Calculated properties

crystal	space group	system	functional	remark	average volume per atom [Å^3/atom]	experiment
ZrNb₃Al₂C₂	P3m1, #156	P = 3 GPa	PBEsol	-	14.6	-
Ti7CN6	R-3m	+2.4% uniaxial strain along [0001]	PBE	-	9.8	-
Cu₂In₃Sn	Amm2, #38	P = 4.5 GPa	PBEsol	-	19.1	-
Ga3PAs2	Cm	+2.4% uniaxial strain along [001]	GFN1-xTB (tight binding)	-	23.7	-
wurtzite AlN	P63mc	-1.2% uniaxial strain along [0001]	SevenNet-0 (machine-learned potential)	-	10.6	unstrained AlN (P63mc): volume = 10.43 Å³/atom (diffraction)
K₂TaNbO₆	R3m, #160	under biaxial strain of -1.5% in the (112̄0) plane	LDA	-	12.1	-
Eu₂SeTe	R3̄m, #166	under biaxial strain of +0.8% in the (0001) plane	SevenNet-l3i5 (machine-learned potential)	-	32.7	-
orthorhombic NiGe	Pnma	-	PBE	-	13.8	volume = 13.40 Å³/atom (diffraction)
TaWN₂	P6̄m2, #187	under biaxial strain of -0.75% in the (101̄0) plane	PET-MAD-S 1.6 (machine-learned potential)	-	10.3	-
Cd₅HgSe₃Te₃	Cm, #8	+0.5% [100] uniaxial strain	LDA	-	30.6	-
GeSi₉	R3m, #160	-2% [11̄00] uniaxial strain	SevenNet-0 (machine-learned potential)	-	20.5	-
FePd	Pm3̄m, #221	-	EAM (force field)	not the ground state	13.1	-
TaPO	P21/c	-	MACE-MPA-0 (machine-learned potential)	doubtful: it relaxed to a cell whose proportions differ from the given one's by over 8%	14.4	-
BiPd	P63/mmc	+0.8% uniaxial strain along [1-100]	CHGNet 0.3.0 (machine-learned potential)	-	23.2	unstrained BiPd (P63/mmc): volume = 22.04 Å³/atom (diffraction)
Rb₂LiFeF₆	P3̄m1, #164	-	SevenNet-0 (machine-learned potential)	-	16.4	Rb2LiFeF6 (R-3m): volume = 14.37 Å³/atom (diffraction)
GaAlP2	P3m1	-	PET-MAD-S 1.6 (machine-learned potential)	-	20.4	-